First-principles data

1. HfAu2 in I4/mmm: WC average DOS within approximately ±0.2 eV of the Fermi level 0.509 states/eV per atom, mean magnitude of the group velocity on the Fermi surface 3.082 10⁵ m/s
2. Ag8Al in I4/mmm: PET-OMat-S (machine-learned potential) (remark: without LO-TO splitting) ω_max(Γ) 172 1/cm
3. MnPtRh2 in P4/mmm, at 2.5 GPa: DFT (PBEsol) average DOS within approximately ±0.2 eV of the Fermi level 1.189 states/eV per atom, mean magnitude of the group velocity on the Fermi surface 3.357 10⁵ m/s, spin polarisation in the vicinity of the Fermi level 58.63 %, maximum spin magnetic moment on a single atom 3.069 μB
4. GaAlSbAs in Pmm2: HSE06 hybrid DFT energy at which optical absorption first reaches 10 per micrometre 2.256 eV, optical reflectivity at a wavelength of 589 nm 34.69 %, refractive index at a wavelength of 589 nm 3.839, extinction coefficient k at 589 nm 0.310, refractive index at a wavelength of 193 nm 1.241, extinction coefficient k at 193 nm 2.717
5. Li2Ge4O9 in Pca21: vdW-DF-cx theoretical minimum direct band gap 3.125 eV
6. Tl2WBr6 in Fm-3m, (111) in-plane biaxial strain of -3%: DFT-LDA average DOS within approximately ±0.2 eV of the Fermi level 1.008 states/eV per atom
7. Co2PtGa3 in P4/mmm: r2SCAN meta-GGA ΔE_f -0.30 eV per atom
8. zinc-blende ZnTe: r²SCAN+D3(BJ) (remark: doubtful: it includes the strain energy of another functional's geometry) energy relative to the P63mc (form 1) phase -2.94 meV per atom
9. Na2TlInBr4 in Imma: PET-MAD-S 1.6 (machine-learned potential) ΔE_f -1.41 eV per atom
10. Pb5CdSeTe5 in P3m1, -0.8% biaxial strain in the (0001) plane: SCAN+rVV10 theoretical minimum direct band gap 0.937 eV
11. BaSrLaRuO6 in F-43m: MACE-MPA-0 (machine-learned potential) (remark: not the ground state) cell volume per atom 15.9 Å³/atom
12. Mg3BN3 in P4/mmm, (100) in-plane biaxial strain of +1.5%: HSE06 hybrid DFT (remark: without LO-TO splitting) ω_max(Γ) 1772 1/cm
13. Rb3Na3Cd6AsP5 in P31m: PET-OMat-S (machine-learned potential) cell volume per atom 27.5 Å³/atom
14. AsP in C2/m: DFT (PBEsol) bulk modulus B_0 60 GPa
15. Ru3CoCu6Al2 in Cm, ε_[010] = +1.5%, uniaxial: PET-OMat-S (machine-learned potential) cell volume per atom 12.7 Å³/atom
16. Ba2LaTaO6 in P2_1/c: r2SCAN meta-GGA minimum first-shell distance around Ta 2.004 Å, distance from tantalum to the furthest atom in its first coordination sphere 2.007 Å
17. CuAgAl2S2Te2 in C2, P1 order with 50% unlike pairs: MACE-MPA-0 (machine-learned potential) isotropic shear modulus μ (Hill approximation) 16.49 GPa, isotropic Young's modulus in the Voigt–Reuss–Hill (VRH) scheme 44.50 GPa, ω_max(Γ) of the simulation cell 362.2 1/cm, energy per atom referenced to the P1-ordered phase with 67% unlike pairs 17.05 meV per atom, isotropic Poisson ratio (VRH) 0.349, aggregate compressional wave velocity V_P 3.942 km s⁻¹
18. Mn3WO6 in R-3, -1.5% uniaxial strain along [11-20]: LDA+U+SOC (remark: not the ground state) maximum spin magnetic moment on a single atom 4.555 μB, max. abs. orbital moment on a single atom 0.019 μB; vs expt.: unstrained Mn3WO6 (Ni3TeO6-type, R3): ordered moment = 4.2 μB (for Mn, 5 K, neutron powder diffraction)
19. brownmillerite Sr2In2O5 in Ima2: HSE06 hybrid DFT cell volume per atom 15.6 Å³/atom; vs expt.: volume = 15.46 Å³/atom (diffraction)
20. LaRu2Si in Cmcm, at 16 GPa: DFT (PBEsol) cell volume per atom 16.9 Å³/atom
21. Au3Ga in Immm: SCAN+rVV10 theoretical electronic band gap 0.00 eV
22. Pb2SSe in P4/mmm: DFT (PBEsol) ΔE relative to Pmn21 1.21 meV per atom
23. ZnS in P3m1, (11-20) in-plane biaxial strain of -1.6%: r2SCAN meta-GGA cell volume per atom 19.2 Å³/atom; vs expt.: unstrained ZnS (10-layer polytype, P63mc): volume = 19.76 Å³/atom (diffraction)
24. BaCaIn2Bi4 in Imma: r2SCAN meta-GGA (remark: doubtful) average DOS within approximately ±0.4 eV of the Fermi level 0.351 states/eV per atom